In2Al5P2As5 [Cm] by r2SCAN+rVV10 => calculated largest energy gap near the Fermi level 1.333 eV, calculated occupied-unoccupied gap 1.333 eV
LaCu6Si2 [P4/mmm] by PET-OMAD-S (machine-learned potential) => E_form -0.31 eV per atom
RuPt [C2/m], Zn substituting for Pt, 1 in 18 by BEEF-vdW => density of states within about 0.4 eV of the Fermi energy 0.997 states/eV per atom
ScPdAg [I4mm] by PET-OMat-S (machine-learned potential) => B0 98 GPa
titanium [R-3m] by MS1 => calculated electronic band gap 0.00 eV; vs measured: Ti (hexagonal): band gap = 0 eV (a metal, no gap)
InBiO2, (10-10) film, about 9 Å thick (on the ordered crystal's own axes), with Sb for the outermost Bi by rev-vdW-DF2 (remark: doubtful) => density of states within about 0.2 eV of the Fermi energy 0.221 states/eV per atom
Cr3Mn4 [I4/mmm], (001) surface, 9.7 Å film by DFT-HSE06 (remark: doubtful: it includes the strain energy of another functional's geometry) => γ_surf 3.63 J m⁻²
ordered Ga0.2Al0.8As (100) surface [I-4m2], 4.0 Å thick by r2SCAN+D4 => γ_surf 0.77 J m⁻²
SrCa5S6 [C2/m], Sb replacing S (Sb_{S}) (site 1 of 2), 1 in every 18 substituted by DFT-r2SCAN => substitution energy E_sub 4.52 eV
SrLa2CuAg5 [Amm2] by PET-OMAD-S (machine-learned potential) (remark: doubtful: it relaxed to a cell whose proportions differ from the given one's by over 8%) => aggregate shear-wave velocity VS 1.535 km/s, θD from elastic constants 179.9 K
AlB2P2As (100) surface [I-4m2], 6.9 Å thick by HSE12 (remark: doubtful: it includes the strain energy of another functional's geometry) => γ_surf 1.25 J m⁻²
Ti5O [C2/c], neutral Ti monovacancy (V_{Ti}) (site 2 of 3), supercell size: 36 atoms, chemical potential limit: Ti-rich by DFT-HSE06 (remark: doubtful: it includes the strain energy of another functional's geometry) => defect formation enthalpy ΔHf 2.87 eV
In6Sn [R-3] by DFT-r2SCAN => density of states within about 0.2 eV of the Fermi energy 0.432 states/eV per atom
Ca4MgIn3 [R-3m], Ag replacing Mg (Ag_{Mg}), 1 in every 4 substituted by DFT-PBEsol => density of states within about 0.4 eV of the Fermi energy 0.520 states/eV per atom
Au5Zn2Al2 (010) surface [C2/m], 4.4 Å thick by DFT-PBEsol => γ_surf 0.93 J m⁻²
Zr2Sn3S7Se3 [Cm], sheet, 1 layer by r2SCAN+D3(BJ) => cleavage energy Ecl 0.30 J m⁻²
TaW2Mo (110) surface [P4mm], 4.5 Å thick by DFT-HSE06 (remark: doubtful: it includes the strain energy of another functional's geometry) => γ_surf 3.41 J m⁻²
MgYRh (10-10) surface [P-62m], 18.8 Å thick by DFT-r2SCAN => γ_surf 1.22 J m⁻²
Fe4CoSb4 [I4/m] by DFT-PBEsol => V/N 17.2 Å3/atom
SrPtCuAs2 (100) surface [P4/nmm], 6.5 Å thick by DFT-PBEsol => density of states within about 0.2 eV of the Fermi energy 0.606 states/eV per atom
Hf2Zr2N3 [P-1], S replacing N (S_{N}) (next to 2 Hf and 4 Zr), 1 in every 12 substituted by DFT-PBEsol => density of states within about 0.4 eV of the Fermi energy 0.384 states/eV per atom
GeSb2S4 [R3m], neutral S monovacancy (V_{S}) (site 1 of 4), 28-atom supercell by PBEsol0 (remark: doubtful: the cell, or its vacuum, may be too small for this result) => calculated largest energy gap near the Fermi level 0.932 eV, calculated occupied-unoccupied gap 0.932 eV
yttrium monosilicide [Cmcm] by MACE-MPA-0 (machine-learned potential) => V/N 21.9 Å3/atom
manganese antimonate [P-31m] by LDA+SOC => largest on-site spin moment 4.487 Bohr magnetons, maximum absolute local orbital moment 0.000 Bohr magnetons; vs measured: MnSb2O6 (P321): ordered moment = 4.12 μB (for Mn, 6 K, neutron powder diffraction)
CaPtGa5 [P4/mmm] by r2SCAN+SOC => density of states within about 0.4 eV of the Fermi energy 0.280 states/eV per atom
Ca8Bi5S [I-4] by WC => density of states within about 0.4 eV of the Fermi energy 0.423 states/eV per atom
CaTiN2 (100) surface [Pmmn], 3.6 Å thick by DFT-PBEsol => γ_surf 1.16 J m⁻²
Cs2Rb2RhO4 [Cm] by PBEsol+SOC => magnetization M 0.33 μ_B/atom
Cu2ZnSiSSe3 [Cm], (010) surface, 11.5 Å film by DFT (LDA) => ionization potential 5.37 eV
half-Heusler ZrPdGe (110) surface, 8.6 Å thick by DFT-r2SCAN (remark: doubtful) => γ_surf 2.00 J m⁻²
PbCdSeTe [R3m], S replacing Te (S_{Te}), 1 in every 7 substituted by WC => calculated largest energy gap near the Fermi level 1.298 eV, calculated occupied-unoccupied gap 1.298 eV
wurtzite indium antimonide [P63mc], Ir replacing In (Ir_{In}), Ir doping level: 25% by DFT-r2SCAN => a-axis length 4.518 Å, c 7.303 Å, mean dopant–neighbour distance over the 4 closest atoms 2.606 Å, relative change in mean atomic volume -8.341 %